GGA-PBEsol gives Fe2CoNi (#123) (pressure: 2.5 GPa) a V/N of 10.9 Å^3/atom.
r²SCAN gives Zr2TiPtSi4 (Pm) (-1% biaxial strain in the (100) plane) a longest center-to-vertex distance in the Si coordination polyhedron of 2.961 Å and a perpendicular strain ε⊥ along the (100) normal of 0.972 %.
LDA predicts that Hf3Si3N8 (#174) has an electron band mass of 0.46 m_0.
r²SCAN predicts that SiO2 (P6222) (-1% biaxial strain in the (10-10) plane) has a length of lattice vector c of 5.489 Å, a density of 2.457 g/cm^3, a nearest-neighbor distance averaged over all atoms of 1.605 Å, a minimum first-shell coordination distance d_min of Si of 1.603 Å, a longest center-to-vertex distance in the Si coordination polyhedron of 1.606 Å and a perpendicular strain ε⊥ along the (10-10) normal of 1.031 %. Experiment gives unstrained SiO2 (β-quartz, P6222) a = 4.999, c = 5.459 Å and a density of 2.533 g/cm³.
r²SCAN gives ordered Hf0.25Zr0.5Ti0.25O2 (#111) (pressure: 10 GPa) a theoretical E_gap of 3.88 eV.
GGA-PBEsol predicts that CrTiCN (#8) (pressure: 1.5 GPa) has a magnetic moment per atom of 0.00 Bohr magnetons per atom.
r²SCAN gives TiVO4 (#119) (starting structure Pmn2_1) a V/N of 11.0 Å^3/atom.
GGA-PBEsol gives ReWMo2O12 (#44) a formation enthalpy of -1.97 eV atom⁻¹.
GGA-PBE predicts that TaNb2C3 (Immm) has a lattice parameter along the a axis of 3.169 Å, a unit-cell parameter b of 4.480 Å, a length of lattice vector c of 9.510 Å, a density of 9.906 g/cm^3, a nearest-neighbor distance averaged over all atoms of 2.234 Å and a minimum first-shell coordination distance d_min of Nb of 2.240 Å.
LDA gives ordered Ta0.5Nb0.5P (#44) (remark: doubtful: it includes the strain energy of another functional's geometry) a ΔE relative to the C2 configuration of -0.297 meV atom⁻¹.
PET-OMAD-S (machine-learned potential) predicts that Pb2ZnS2Se (#156) has a formation enthalpy of -0.50 eV atom⁻¹.
PBE0@PBE gives cubic HfO2 a theoretical Eg (direct) of 6.273 eV. Measurements on HfO2 (monoclinic, P21/c) find a smallest direct gap of 5.61 eV (powder, 300 K, diffuse reflectance).
GGA-PBE predicts that La2CoZrO6 (#225) (remark: not the ground state; doubtful: the run may have ended in a false, metastable or unconverged electronic or spin state) has a density of 6.578 g/cm^3, a nearest-neighbor distance averaged over all atoms of 2.174 Å, a lattice parameter along the a axis of 8.088 Å and an avg. NN distance at the Zr site (6 neighbors) of 2.048 Å.
r²SCAN gives NbP (#109) a modulus of rigidity (Hill average) of 113.5 GPa, a VRH-averaged elastic modulus E of 285.1 GPa, a C11 of 342.5 GPa, a C12 of 152.1 GPa, a C13 of 126.3 GPa and a C33 of 277.5 GPa. Experimentally, NbP (I41md) has a C11 of 350 GPa (tetragonal non-centrosymmetric, single crystal, 77 K, ultrasound pulse-echo) and a C33 of 280 GPa (tetragonal, 1.8 K, ultrasound pulse-echo with density).
GGA-PBEsol predicts that HfZrTi2S8 (Pm) (-2.4% biaxial strain in the (001) plane) has a V/N of 17.8 Å^3/atom.
WC predicts that BiGaN2 (P4/mmm) has a V/N of 13.6 Å^3/atom.
LDA gives PdPtNi6 (Pmm2) (remark: doubtful: it includes the strain energy of another functional's geometry) a formation enthalpy of 0.02 eV atom⁻¹.
PET-OMat-S (machine-learned potential) gives Ti4CN3 (#221) a bulk modulus B0 of 265 GPa.
GGA-PBE gives Sn2CGe (#156) an electronic DOS in a window of about ±0.2 eV centered on the Fermi energy of 0.234 states/eV per atom.
GFN1-xTB (tight binding) predicts that rutile TiO2 (P42/mnm) (-0.8% uniaxial strain along [001]) has an electron band mass of 1.14 m_0. Measurements on unstrained TiO2 (anatase, I41/amd) find an electron mass of 1 m_e (approximate).
GGA-PBEsol gives Sr2Ga3Al5 (P2) (-3.6% uniaxial strain along [001]) an electronic DOS in a window of about ±0.2 eV centered on the Fermi energy of 0.231 states/eV per atom, an energy relative to the unstrained structure of 8.819 meV atom⁻¹ and a uniaxial stress (+ tensile, − compressive) of -3.723 GPa.
PET-OMat-S (machine-learned potential) gives ScGaO3 (C2/m) (-2.4% biaxial strain in the (010) plane) an energy relative to the unstrained structure of 12.26 meV atom⁻¹ and a mean biaxial stress (tension positive) of -6.812 GPa.
GGA-PBEsol gives PtPdSi2 (#26) (+1.2% (010) biaxial strain) a V/N of 14.9 Å^3/atom.
HSE06+D3(BJ) gives K2SnGeCl6 (P4/mmm) a theoretical Eg (direct) of 0.462 eV.
PBE+D3(BJ) predicts that α-SnO (#129) (initial space group Cmce) has an electronic DOS in a window of about ±0.4 eV centered on the Fermi energy of 0.043 states/eV per atom, a modulus of rigidity (Hill average) of 25.84 GPa, a VRH-averaged elastic modulus E of 64.11 GPa, a C11 of 92.74 GPa, a C12 of 82.16 GPa and a C13 of 13.63 GPa.
AM05 predicts that NaCd3 (#221) has a bulk modulus B0 of 40 GPa.
GGA-PBEsol predicts that Fe2Rh3In (#164) has a lattice parameter along the a axis of 4.287 Å, a length of lattice vector c of 5.322 Å, a density of 10.49 g/cm^3, a nearest-neighbor distance averaged over all atoms of 2.575 Å, a minimum first-shell coordination distance d_min of Rh of 2.540 Å and a longest center-to-vertex distance in the Rh coordination polyhedron of 3.186 Å.
GGA-PBEsol gives WC-type TaN (+3.6% [0001] uniaxial strain, lateral dimensions fixed) a minimum optical phonon frequency ω_min at the Γ point (imaginary modes negative) of 483.9 1/cm.
GGA-PBE gives Ga2AlN2Sb (#119) a formation enthalpy of -0.36 eV atom⁻¹.
CHGNet 0.3.0+D3(BJ) (machine-learned potential) predicts that a 2D form of ordered WS1.5Se0.5 (uniaxial strain of +1% in the sheet plane, transverse to the shortest primitive vector) has an energy relative to the unstrained structure of 0.724 meV atom⁻¹ and an in-plane uniaxial stress (+ tensile, − compressive) of 0.759 N/m.
PBE+U gives Y4MnO7 (#12) a magnetic moment per atom of 0.00 Bohr magnetons per atom.
GGA-PBE gives a 2D form of ZnGeI4 an ionization potential of 5.97 eV.